{"compound": "BiCdO2Cl", "space_group": "No. 11", "method": "rev-vdW-DF2", "volume [Å³/atom]": 19.1, "measured": "volume 18.65 Å³/atom (293 K, diffraction)"}